MnAgF3 [Pm-3m, no. 221]; LDA (VWN); magnetic moment 0.95 μB per atom
SnSb2Te4 [R-3m, no. 166], +0.75% strain applied along the [1-100] axis; r2SCAN+rVV10; energy relative to the unstrained cell 0.317 meV/atom; uniaxial stress, positive in tension 0.421 GPa
Ir6RhMn [Fmmm, no. 69]; DFT-PBEsol (remark: doubtful); density of states within about 0.2 eV of the Fermi level 1.019 states/eV per atom
In2Rh [Fm-3m, no. 225]; rMS-RPBEl; formation energy -0.30 eV per atom
AlK2H5 [P4/mmm, no. 123]; PET-OMat-S (machine-learned potential); elastic constant C44 13.95 GPa; Poisson's ratio (Hill average) 0.218; longitudinal speed of sound in a polycrystal 5.054 km/s; transverse speed of sound in a polycrystal 3.035 km/s; elastic Debye temperature 397.7 K
PtCo4Ir3 [P4mm, no. 99]; optPBE-vdW; volume 13.1 Å³ per atom
Ga7Y3 [Cmmm, no. 65]; PET-MAD-S 1.6 (machine-learned potential); bulk modulus 59 GPa
Ni2Pt2Fe3Mn3 [P4mm, no. 99]; TM; magnetic moment 1.87 μB per atom
C14H10In2Cl4O4 [P-1, no. 2], constrained to the C14H10Al2Cl4O4 lattice; r2SCAN+D3(BJ); lowest optical phonon at the zone centre (negative if imaginary) 41.44 cm⁻¹
Ni2CeSi2 [I4/mmm, no. 139]; DFT-PBEsol; volume 15.0 Å³ per atom; vs measured: volume = 15.60 Å³/atom (diffraction)
MnV3O8 [Cm, no. 8]; DFT-PBEsol; magnetic moment 0.50 μB per atom
Pt2TiSe3Te3 [P3m1, no. 156]; rev-vdW-DF2; density of states within about 0.2 eV of the Fermi level 0.460 states/eV per atom
Ga2Ca2O5 [Ima2, no. 46], +2.4% strain along the [010] axis, no transverse cell relaxation; DFT-HSE06; computed band gap 3.69 eV
BiBa2AsO6 [R-3, no. 148], constrained to the Ba2BiSbO6 lattice; DFT-PBEsol (remark: doubtful); hole mass (harmonic mean over directions) 1.022 m_e
ZnMnIn2F6 [Fm-3m, no. 225], -1% strain applied along the [110] axis; DFT-r2SCAN; magnetic moment 0.50 μB per atom
CrMoO6 [P4/mmm]; DFT (LDA); density of states within about 0.2 eV of the Fermi level 0.487 states/eV per atom
AlCo2Si2 [P-3m1, no. 164], +1.12% shear deformation between [1-100] and [11-20]; vdW-DF2; computed band gap 0.00 eV
RhCs3Cl6 [R-3, no. 148]; PET-MAD-S 1.6 (machine-learned potential); lowest optical phonon at the zone centre (negative if imaginary) 42.40 cm⁻¹
BeCu2I4 [I-42m]; DFT-PBEsol; bulk modulus 27 GPa
Cu3Ag2Co2 [Cm, no. 8]; DFT-PBEsol; density of states within about 0.2 eV of the Fermi level 0.711 states/eV per atom; spin polarisation near the Fermi level -55.65 %; largest spin moment on one atom 1.635 μB
ordered In0.25Al0.75P [Amm2, no. 38], biaxially strained by +1% in the (100) plane; WC; volume 22.2 Å³ per atom
Sn2Cu3Pd4 [C2/m, no. 12]; HISS; density of states within about 0.2 eV of the Fermi level 0.202 states/eV per atom
Cu3AgCo [R3m, no. 160], biaxially strained by -2% in the (0001) plane; DFT-PBEsol; volume 12.0 Å³ per atom
In2Ir3Sr [P6/mmm, no. 191]; r2SCAN+rVV10 (remark: doubtful: it includes the strain energy of another functional's geometry); formation energy -0.24 eV per atom
ordered Mg0.5Zn0.5Se [P3m1, no. 156]; PET-MAD-S 1.6 (machine-learned potential); formation energy -1.15 eV per atom
C7H4Cl2O [P21, no. 4]; r2SCAN+D3(BJ); electron effective mass 3.11 electron masses
Cs2GeBr4 [I4/mmm]; DFT-HSE06; computed band gap 1.83 eV
palmierite-type Nb2Ba3O8 [R-3m, no. 166]; DFT-PBEsol; volume 17.1 Å³ per atom; vs measured: volume = 17.29 Å³/atom (diffraction)
Ag2BaC2O6 [P-3, no. 147], constrained to the PbAg2C2O6 lattice; rev-vdW-DF2 (remark: doubtful); hole mass (harmonic mean over directions) 2.647 m_e
TiNbCo4 [Pmma]; PET-OMat-S (machine-learned potential); energy relative to the F-43m order 3.962 meV/atom
Sn2Pb3MgSe6 [P3m1, no. 156], -1% strain applied along the [11-20] axis; DFT (LDA); volume 25.4 Å³ per atom
InNi6Mn [P4/mmm, no. 123]; WC; magnetic moment 0.57 μB per atom